Al<sub>2</sub>Mo<sub>3</sub>O<sub>12</sub> (No. 14)
functional: r2SCAN+D3
remark: D3 may have made this false
formation energy: -2.46 eV/atom

Na2WO4 (Fd-3m)
functional: vdW-DF-cx
formation energy: -2.21 eV/atom
experiment: formation enthalpy -1545 kJ/mol (reaction calorimetry)

cubic La<sub>2</sub>O<sub>3</sub>
functional: revPBE
formation energy: -3.29 eV/atom
experiment: La2O3 (hexagonal, P-3m1): formation enthalpy -428.7 kcal/mol (298.15 K)

Ba<sub>2</sub>B<sub>6</sub>O<sub>9</sub>(OH)<sub>4</sub> (No. 4)
functional: PBE+D3
formation energy: -2.32 eV/atom

LuCo<sub>3</sub> (No. 166)
functional: AM05
formation energy: -0.20 eV/atom

BaSn<sub>2</sub>S<sub>5</sub> (No. 56)
functional: optB86b-vdW
formation energy: -0.94 eV/atom

FeGe<sub>2</sub> (No. 140)
functional: BEEF-vdW, with its ensemble's spread
formation energy: 0.00 eV/atom

monoclinic TlGaSe<sub>2</sub> (No. 15)
functional: r²SCAN
formation energy: -0.70 eV/atom

Cs<sub>3</sub>Bi<sub>2</sub>Br<sub>9</sub> (No. 164)
functional: vdW-DF-cx
formation energy: -1.28 eV/atom

Na<sub>2</sub>W<sub>2</sub>O<sub>7</sub> (No. 64)
functional: revPBE+D3
remark: D3 may have made this false
formation energy: -2.11 eV/atom
experiment: formation enthalpy -574.8 kcal/mol, or -2.266 eV/atom (298 K)

EuTiO<sub>3</sub> (No. 221)
functional: HSEsol
formation energy: -3.37 eV/atom

orthorhombic CaBr<sub>2</sub>
functional: r2SCAN+D3
formation energy: -2.31 eV/atom
experiment: formation enthalpy -682.8 kJ/mol

Rb<sub>2</sub>ZrF<sub>6</sub> (No. 164)
functional: revPBE+D3
formation energy: -3.38 eV/atom

NaH (No. 225)
functional: vdW-DF3-opt2
formation energy: -0.27 eV/atom
experiment: formation enthalpy -56.3 kJ/mol (at 298 K, from a table of selected values)

Bi4Ge3O12 (I-43d)
functional: HSE06, corrected for spin-orbit coupling
formation energy: -1.37 eV/atom

La<sub>2</sub>ZrS<sub>5</sub> (No. 62)
functional: optB88-vdW
formation energy: -2.18 eV/atom